Calculated properties

HISS gives La1 N1 O2 Sc2 (P3̄m1) (remark: without LO-TO splitting) an ω_max(Γ) of 600 cm^-1.
r²SCAN gives Mg1 Mo1 N2 (P6₃/mmc) ((112̄0) biaxial strain, ε = +0.8%) (remark: without LO-TO splitting) an ω_max(Γ) of 782 cm^-1.
MACE-MPA-0 (machine-learned potential) gives Al2 C1 S1 (P4̄m2) (remark: without LO-TO splitting) an ω_max(Γ) of 648 cm^-1.
PET-OMat-S (machine-learned potential) gives Ba1 Be1 Ca1 Sb2 (Cmc2₁) ((100) biaxial strain, ε = -1.6%) (remark: without LO-TO splitting) an ω_max(Γ) of 353 cm^-1.
r²SCAN predicts that Al4 N3 P1 (P3m1) (pressurized to 3 GPa) (remark: without LO-TO splitting) has an ω_max(Γ) of 794 cm^-1.
BEEF-vdW gives Ca1 Cs2 H6 Sr1 (Fm3̄m) (remark: without LO-TO splitting) an ω_max(Γ) of 1187 cm^-1.
HSE06 predicts that Nb4Mo3Ni (Pmmm) (remark: without LO-TO splitting) has an ω_max(Γ) of 265 cm^-1.
HSE06 gives Al1 Mn1 Os1 (P4/nmm) (uniaxial [100] strain of -1%) (remark: without LO-TO splitting) an ω_max(Γ) of 402 cm^-1.
HSE12s gives C1 Mg1 Sc2 (R3̄m) (lattice fixed to that of MgSc₂O) (remark: without LO-TO splitting) an ω_max(Γ) of 553 cm^-1.
r²SCAN gives Mg1 O6 V2 (C2/m) (remark: without LO-TO splitting) an ω_max(Γ) of 1015 cm^-1. In experiments on it, the highest zone-centre phonon is 925 cm⁻¹ (powder, Raman).
GGA-PBEsol predicts that Ag1 Al2 Cu1 (Cmme) (remark: without LO-TO splitting) has an ω_max(Γ) of 316 cm^-1.
GGA-PBEsol gives Au1 Cl4 Li3 (R3m) (remark: without LO-TO splitting) an ω_max(Γ) of 414 cm^-1.
GGA-PBEsol gives Ba1 Mg2 O3 (Immm) (pressurized to 8 GPa) (remark: without LO-TO splitting) an ω_max(Γ) of 582 cm^-1.
HSE06 gives Ti5Al2 (C2/m) (remark: without LO-TO splitting) an ω_max(Γ) of 328 cm^-1.
r²SCAN predicts that N1 O1 P1 (Cc) (remark: without LO-TO splitting) has an ω_max(Γ) of 1320 cm^-1.
GGA-PBEsol gives C1 In1 Ti2 (R3m) (remark: without LO-TO splitting) an ω_max(Γ) of 652 cm^-1.
PET-OMat-S (machine-learned potential) gives Cd1 Cu2 O4 (I4₁/amd) (remark: without LO-TO splitting) an ω_max(Γ) of 636 cm^-1.
r2SCAN+D3(BJ) gives Al1 Se3 Y1 (R3m) (lattice fixed to that of BiAlSe₃) (remark: without LO-TO splitting) an ω_max(Γ) of 329 cm^-1.
MACE-MPA-0 (machine-learned potential) gives Mg1 N2 V1 (R3̄m) (remark: without LO-TO splitting) an ω_max(Γ) of 545 cm^-1.
GGA-PBEsol gives Bi1 Cu1 O8 W2 (P1) (remark: without LO-TO splitting) an ω_max(Γ) of 874 cm^-1.
r²SCAN gives F6 Ti1 Zn1 (Fm3̄m) (+3% biaxial (001) strain at constant perpendicular cell length) (remark: without LO-TO splitting) an ω_max(Γ) of 635 cm^-1.
r²SCAN predicts that Pb1 Sn1 Te2 (R3̄m) (remark: without LO-TO splitting) has an ω_max(Γ) of 109 cm^-1. Experimentally, Pb0.5Sn0.5Te (alloy, cubic rocksalt, Fm-3m) has a highest zone-centre phonon of 29.04 cm⁻¹ (5 K, inelastic neutron scattering).
r²SCAN predicts that Li2RaGeSe4 (I-42m) (+1.6% biaxial strain in the (001) plane) (remark: without LO-TO splitting) has an ω_max(Γ) of 281 cm^-1.
r²SCAN predicts that As1 B1 Si2 (I4̄2d) (+1.5% biaxial (001) strain at constant perpendicular cell length) (remark: without LO-TO splitting) has an ω_max(Γ) of 725 cm^-1.
GGA-PBEsol gives TiCu2Ga (P4/mmm) (remark: without LO-TO splitting) an ω_max(Γ) of 281 cm^-1.
HSE06 predicts that Sc2RuPd (P4/mmm) (remark: without LO-TO splitting) has an ω_max(Γ) of 337 cm^-1.
SevenNet-0 (machine-learned potential) gives Au1 In3 Sb2 Te2 (P4̄m2) (lattice fixed to that of AgIn₃Sb₂Te₂) (remark: without LO-TO splitting) an ω_max(Γ) of 155 cm^-1.
MACE-MPA-0 (machine-learned potential) gives As1 Ca1 Cd1 Sb1 Sr1 (Cmc2₁) (uniaxial [100] strain of -1%) (remark: without LO-TO splitting) an ω_max(Γ) of 200 cm^-1.
GGA-PBEsol predicts that Cd3 Ga1 In2 P3 Se3 (Cm) (remark: without LO-TO splitting) has an ω_max(Γ) of 344 cm^-1.
GGA-PBEsol predicts that Ag8 Cu1 Ni1 (Cmmm) ((001) biaxial strain, ε = -1.5%) (remark: without LO-TO splitting) has an ω_max(Γ) of 217 cm^-1.
GGA-PBEsol predicts that Al4 Bi4 Ga1 In1 P2 (Cm) (remark: without LO-TO splitting) has an ω_max(Γ) of 416 cm^-1.
HSE06 gives Al1 Ni3 (Fm3̄m) (remark: without LO-TO splitting) an ω_max(Γ) of 322 cm^-1.